According to GGA-PBEsol, hcp Y has an atomic volume of 31.3 Å³ per atom. When it is measured, the volume is 33.01 Å³/atom (diffraction).